Computed values

We ran GGA-PBE on tetragonal GdCo2B2 (I4/mmm, No. 139) and found that its atomic volume is 12.1 Å^3/atom.
When α-quartz GeO2 (P3121) is calculated with r²SCAN, the atomic volume is 13.6 Å^3/atom. Measurements on it find a volume of 13.54 Å³/atom (298 K, diffraction).
When Mn2TaN4 (Fd-3m) is calculated with r²SCAN, the atomic volume is 10.7 Å^3/atom.
When monoclinic VP2O7 (C2, No. 5) is calculated with r2SCAN+U, the atomic volume is 11.1 Å^3/atom. When VP2O7 (P21) is measured, the volume is 12.38 Å³/atom (diffraction).
We ran r2SCAN+D4 on monoclinic C3N3Cl3 (cyanuric chloride) (C2/c, No. 15) and found that its atomic volume is 17.4 Å^3/atom. Measurements on C3N3Cl3 (Pmmn) find a volume of 21.63 Å³/atom (diffraction).
We ran r²SCAN on rhombohedral Pa4VS5 (R-3m, No. 166) and found that its atomic volume is 20.1 Å^3/atom.
When rhombohedral Mg2AlNbO6 (R32, No. 155) is calculated with r²SCAN, the atomic volume is 10.2 Å^3/atom.
When tetragonal Zr3Ni4Sb2As2 (I-42m, No. 121) is calculated with r²SCAN, the atomic volume is 18.9 Å^3/atom.
We ran r²SCAN on orthorhombic Gd4BiAuO4 (Cmmm, No. 65) and found that its atomic volume is 19.6 Å^3/atom.
When tetragonal MnU2N2 (I4/mmm, No. 139) is calculated with r2SCAN+rVV10, the atomic volume is 18.4 Å^3/atom.
When Pd5Br2Cl8 (C2/m) is calculated with r2SCAN+rVV10, the atomic volume is 22.6 Å^3/atom.
When monoclinic Ta2O5 (tantalum pentoxide) (C2/m, No. 12) is calculated with r²SCAN, the atomic volume is 13.8 Å^3/atom. In experiments on Ta2O5 (Pmmm), the volume is 12.73 Å³/atom (diffraction).
When paraelectric lithium tantalate is calculated with r²SCAN, the atomic volume is 10.6 Å^3/atom. Experiment gives LiTaO3 (R3c) a volume of 10.56 Å³/atom (diffraction).
We ran r²SCAN on hexagonal TaIrGe (P6_3mc, No. 186) (spin polarisation off) and found that its atomic volume is 16.4 Å^3/atom.
When tetragonal Nb2Mn3Ir5 (P4/m, No. 83) is calculated with GGA-PBE, the atomic volume is 14.6 Å^3/atom.
When BePt(CN)2 (P42/mmc) is calculated with r²SCAN, the atomic volume is 11.2 Å^3/atom.
When cubic lead hafnate is calculated with GGA-PBE, the atomic volume is 14.5 Å^3/atom. When PbHfO3 (Pbam) is measured, the volume is 14.10 Å³/atom (100 K, diffraction).
When HfZrNi2 (Amm2) is calculated with r²SCAN, the atomic volume is 16.3 Å^3/atom.
We ran r²SCAN on orthorhombic ordered W1.5Mo0.5B (Cmmm, No. 65) (spin polarisation off) and found that its atomic volume is 12.2 Å^3/atom.
We ran r²SCAN on orthorhombic NaFeGeF7 (Imma, No. 74) and found that its atomic volume is 14.3 Å^3/atom.
We ran r2SCAN+rVV10 on RaAg2CdSb2 (P21/m) and found that its atomic volume is 27.9 Å^3/atom.
When orthorhombic ScIr4Zn3 (Cmmm, No. 65) is calculated with r²SCAN, the atomic volume is 14.2 Å^3/atom.
When orthorhombic RbSnCl3 (rubidium tin trichloride) (Pnma, No. 62) (spin polarisation off) is calculated with r²SCAN, the atomic volume is 34.4 Å^3/atom.
When monoclinic TiTeCl2 (C2/m, No. 12) is calculated with r2SCAN+U+rVV10, the atomic volume is 28.4 Å^3/atom.